DFT-r2SCAN run on LiCuZrS3 in P21/m finished: V/N = 17 Å³/atom
DFT-r2SCAN run on Ba₂Al₄Ge₃Si in P4̄m2 finished: V/N = 23 Å³/atom
DFT-r2SCAN run on Pd₂PtBi₄ in R3̄m finished: V/N = 24 Å³/atom
DFT-r2SCAN run on Pu₂TeF₃ in C2/m finished: V/N = 19 Å³/atom
DFT-r2SCAN run on BaZnSn₂ in Cmcm finished: V/N = 29 Å³/atom
r2SCAN+rVV10 run on C₃H₁₀NO₃P in P2₁ finished: V/N = 8 Å³/atom [measured: volume = 8.53 Å³/atom (150 K, diffraction)]
r2SCAN+U run on AgPuO(PO₄) in C2/c finished: V/N = 15 Å³/atom
DFT-r2SCAN run on Mg₆ZnIn₃ in P2₁/m finished: V/N = 22 Å³/atom
r2SCAN+rVV10 run on Fr2PbI2Cl2 in I4/mmm finished: V/N = 44 Å³/atom
r2SCAN+U run on AgCuScCl₆ in C2/c finished: V/N = 23 Å³/atom
DFT-r2SCAN run on CaYIrAg in P4mm finished: V/N = 22 Å³/atom
r2SCAN+rVV10 run on RbAg₃TiSe₄ in P4̄3m finished: V/N = 29 Å³/atom